Calculated properties

WSn3O8 (Pmmm), Ga substituting for Sn (site 1 of 3), 16.7% Ga by PBEsol → lattice constant a 3.143 Å, lattice constant b 6.681 Å, lattice constant c 6.740 Å, mean distance from the doped site to its 6 nearest neighbours 2.015 Å, change in volume per atom -3.691 %
triclinic GaAl₃P₂As₂ (#1) by PBEsol → lattice constant a 3.938 Å, lattice constant b 6.817 Å, lattice constant c 6.821 Å
trigonal InGaP₂ (#156), ruthenium dopant on a gallium site (Ru_Ga) (site 1 of 3), 1 out of 9 by PBE → lattice constant a 4.053 Å, lattice constant c 19.83 Å, mean distance from the doped site to its 4 nearest neighbours 2.294 Å, change in volume per atom -0.410 %
BiSb3Se2Te4, sheet by PBE → lattice constant a 4.247 Å, lattice constant b 7.368 Å, height between the outermost atoms 7.162 Å
CuPt-ordered GaAlAs₂, cadmium dopant on a gallium site (Cd_Ga), 1 out of 7 by PBEsol → lattice constant a 4.020 Å, lattice constant c 19.82 Å, mean distance from the doped site to its 4 nearest neighbours 2.592 Å, change in volume per atom 1.273 %
monoclinic SnGe₂Si₃N₈ (#5), indium dopant on a silicon site (In_Si) (site 2 of 2), 1 out of 6 by r²SCAN → lattice constant a 9.738 Å, lattice constant b 6.860 Å, lattice constant c 6.880 Å, mean distance from the doped site to its 4 nearest neighbours 2.095 Å, change in volume per atom 4.695 %
tetragonal Cu₂As (#129) by PBE → lattice constant a 3.824 Å, lattice constant c 5.936 Å, density 7.729 g/cm³, mean distance to the nearest neighbour 2.486 Å, shortest distance between two atoms 2.445 Å; vs measured: a = 3.788, c = 5.942 Å (diffraction)
orthorhombic Sr₂TiO₄ (#71), at a (100) biaxial strain of -0.75% by PBEsol → lattice constant a 3.842 Å, lattice constant b 3.888 Å, lattice constant c 12.40 Å
monoclinic Sn₂Ge₂SSe₃ (#6) by rVV10 → lattice constant a 9.022 Å, lattice constant b 4.047 Å, lattice constant c 11.49 Å, β of the conventional cell 90.03 °
YInO3 (R3c) by PBE → lattice constant a 5.685 Å, lattice constant c 14.96 Å, density 5.992 g/cm³, mean distance to the nearest neighbour 2.172 Å, mean distance from Y to its 6 nearest neighbours 2.299 Å
hexagonal CoBi (#194) by r²SCAN → lattice constant a 4.009 Å, lattice constant c 5.303 Å
rutile VO2 (P42/mnm) by PBE → lattice constant a 4.588 Å, lattice constant c 2.844 Å, density 4.603 g/cm³, mean distance to the nearest neighbour 1.925 Å, shortest distance between two atoms 1.925 Å; vs measured: a = 4.549 Å (tetragonal), density = 4.65 g/cm³ (C4 (rutile type))
InSbTe3, Bi substituting for Te (next to 3 In and 3 Sb) in a sheet, 1 in 12 by PBE → lattice constant a 4.319 Å, lattice constant b 7.373 Å, height between the outermost atoms 7.451 Å, mean distance from the doped site to its 6 nearest neighbours 3.188 Å, change in area per atom -0.191 %
tetragonal PbS (#139), antimony dopant on a lead site (Sb_Pb), -0.5% equibiaxial strain parallel to (001), Sb doping level 12.5% by PBE → lattice constant a 4.228 Å, lattice constant c 6.024 Å, mean distance from the doped site to its 6 nearest neighbours 2.912 Å, change in volume per atom 0.139 %
monoclinic IrPtNi₂Si₄ (#6) by PBEsol → lattice constant a 5.237 Å, lattice constant b 3.449 Å, lattice constant c 5.881 Å, β of the conventional cell 90.18 °
hexagonal ZrWN₂ (#174) by r²SCAN → lattice constant a 5.273 Å, lattice constant c 5.862 Å